[G0W0@HSE06 with spin-orbit coupling] Bi3PbPt4HfSc3 in P-43m, #215, start: HSE06: energy margin of the class assignment at the G0W0 level = 0.55 eV, signed inversion gap at the G0W0 level (negative when bands are inverted) = -0.55 eV, lasting inversion energy E_inv at the G_0W_0 level = -0.55 eV
[r2SCAN+U] Ti2MnO4 in P41, #76: theoretical density = 4.39 g/cm^3, energy relative to competing phases = -3 meV per atom [observed: Ti2MnO4 (spinel, Fd-3m): density = 4.48 g/cm³ (X-ray density)]
[r2SCAN meta-GGA] CsBeVS3 in C2221: cell volume per atom = 27 Å^3/atom
[PBEsol+DMFT at 600 K with a fixed double counting] CaMo6S8 in R-3: magnetic-ion contribution to the states at the poorer edge of the DMFT gap (0 if there is no gap or a wide band sets it) = 0.00 %
[r2SCAN meta-GGA] strontium fluoride (SrF2) in P63mc, #186: cell volume per atom = 16 Å^3/atom [observed: SrF2 (Fm-3m): volume = 15.54 Å³/atom (diffraction)]
[r2SCAN meta-GGA] AgLa3O5 in P21/m, #11: cell volume per atom = 18 Å^3/atom
[r2SCAN meta-GGA] niobium sesquioxide (Nb2O3) in Pbcn, #60: net magnetization = 0.0 μB/atom
[r2SCAN+rVV10] phosphorus(V) oxide (P2O5) in P21, #4: computed Eg (direct) = 6.04 eV
[HSE06 hybrid DFT] MoMn3O6 in R3, #146: net magnetization = 0.0 μB/atom
[r2SCAN meta-GGA] boron oxyfluoride (BOF) in Pnma, #62: theoretical density = 2.29 g/cm^3, energy relative to competing phases = 10 meV per atom, E_coh = 6.05 eV atom⁻¹
[r2SCAN+rVV10] Zn2SnO6C in P-1, #2: theoretical density = 5.53 g/cm^3, energy relative to competing phases = 91 meV per atom, E_coh = 4.80 eV atom⁻¹
[r2SCAN meta-GGA] TiAgF6 in P-1, #2: cell volume per atom = 14 Å^3/atom [observed: volume = 14.10 Å³/atom (diffraction)]
[r2SCAN meta-GGA] Fe2YNdB2 in P4mm, #99: formation energy per atom = -0.3 eV atom⁻¹
[r2SCAN meta-GGA] RuCu3O4 in P2/m, #10: cell volume per atom = 11 Å^3/atom
[r2SCAN meta-GGA] SnFe2Ge in P-3m1, #164: formation energy per atom = 0.0 eV atom⁻¹
[r2SCAN meta-GGA] FeSiB in C2/m, #12: modulus of elasticity in shear = 156 GPa, Young's modulus of elasticity = 376 GPa
[the learned potential PET-MAD, at its own relaxed structure and not DFT's] AuAgP2 in P2/m, #10: V0 (MLIP-relaxed structure) = 18.79 Å^3/atom, ML-potential energy of formation for structures optimised with the same potential = -0.016 eV atom⁻¹, ΔE_MLIP vs. competing phases (all phases MLIP-relaxed) = 95 meV per atom
[r2SCAN+U+rVV10] SnTi2O6 in P42/mnm, #136: computed Eg (direct) = 2.26 eV
[r2SCAN meta-GGA] Ni2VAl in Fm-3m: net magnetization = 0.0 μB/atom
[r2SCAN meta-GGA] SrAg5Bi3 in P6mm: net magnetization = 0.0 μB/atom
[r2SCAN meta-GGA] MnTaLiH6 in F-43m, #216: theoretical density = 7.07 g/cm^3, energy relative to competing phases = 54 meV per atom, E_coh = 3.12 eV atom⁻¹, density of states at the Fermi energy = 0.29 per eV per atom
[r2SCAN meta-GGA] Au3Ag4Ca3 in P21/m, #11: formation energy per atom = -0.5 eV atom⁻¹
[r2SCAN meta-GGA] Ti7Co5N6 in P4/mmm, #123: formation energy per atom = -1.3 eV atom⁻¹
[a test of r2SCAN+U's magnetic order (no splitting calculated)] rutile VO2 in P42/mnm: average altermagnetic spin splitting (HSE06) = 0.000 eV